With PET-OMAD-S (machine-learned potential), we obtain for LiGaS2 (P21) (+1.2% uniaxial strain along [100]) a volume of 20 Å³/atom. In experiments on unstrained LiGaS2 (Pna21), the volume is 20.01 Å³/atom (diffraction).
Calculations on ZnHgSTe (P3m1) with Stillinger-Weber (force field) yield a volume of 26 Å³/atom.
With PBE+D3(BJ), we obtain for InLiS2 (P3m1) a volume of 22 Å³/atom. As measured, InLiS2 (Pna21) has a volume of 22.43 Å³/atom (diffraction).
Calculations on L10 TiGa (P4/mmm) (-2.4% biaxial strain in the (001) plane) with GGA-PBE yield a volume of 15 Å³/atom.
With GGA-PBEsol, we obtain for GaSc4N5 (I4/mmm) a volume of 11 Å³/atom.
With PET-OMAD-S (machine-learned potential), we obtain for PtCoO2 (R-3m) a volume of 10 Å³/atom.
With SevenNet-l3i5 (machine-learned potential), we obtain for HfMo2CN2 (I4/mmm) a volume of 11 Å³/atom.
With GGA-PBEsol, we obtain for TaCu2LaBa2O8 (P4/mmm) a volume of 13 Å³/atom. In experiments on TaCu2LaBa2O8 (P4/mmm), the volume is 13.55 Å³/atom (diffraction).
With GGA-PBE, we obtain for L10 FeNi a volume of 11 Å³/atom. As measured, it has a volume of 11.49 Å³/atom (diffraction).
With PBE+D3(BJ), we obtain for MoTi2NbS8 (P-6m2) a volume of 18 Å³/atom.
Calculations on NbP (Fm-3m) with GGA-PBE yield a volume of 16 Å³/atom.
With optB88-vdW, we obtain for Bi4P2Te5Se (P3m1) (+2% biaxial strain in the (10-10) plane) a volume of 32 Å³/atom.
With GGA-PBE, we obtain for Zn2CaO3 (C2) a volume of 14 Å³/atom.
With LDA, we obtain for demicheleite-(Cl) (BiSCl) (-1% biaxial strain in the (001) plane) a volume of 24 Å³/atom. Measurements on unstrained BiSCl (Pnma) find a volume of 25.79 Å³/atom (diffraction).
With r²SCAN, we obtain for WTaC2 (P4/mmm) (-1.2% biaxial strain in the (001) plane) a volume of 11 Å³/atom.
With GGA-PBEsol, we obtain for CdF2 (P42/mnm) a volume of 15 Å³/atom. As measured, CdF2 (Fm-3m) has a volume of 13.03 Å³/atom (diffraction).
With MACE-MPA-0 (machine-learned potential), we obtain for Pb2ScKS6 (Amm2) a volume of 34 Å³/atom.
With GGA-PBE, we obtain for TiCdNSb (P3m1) a volume of 23 Å³/atom.
With PET-OMat-S (machine-learned potential), we obtain for Ni4GeSi3 (R3) (+1.5% biaxial strain in the (10-10) plane) a volume of 12 Å³/atom.
With GFN1-xTB (tight binding), we obtain for In5BN6 (P31m) a volume of 15 Å³/atom.
With SevenNet-0 (machine-learned potential), we obtain for Mo4AlZrN6 (P-3m1) a volume of 10 Å³/atom.
Calculations on Ti2SiSn (Pmmm) with PET-OMat-S (machine-learned potential) yield a volume of 17 Å³/atom.
Calculations on Mo4Ti4C5 (Cm) (-1% biaxial strain in the (010) plane) with PET-OMAD-S (machine-learned potential) yield a volume of 12 Å³/atom.
With LDA, we obtain for SnGe (P63/mmc) a volume of 23 Å³/atom.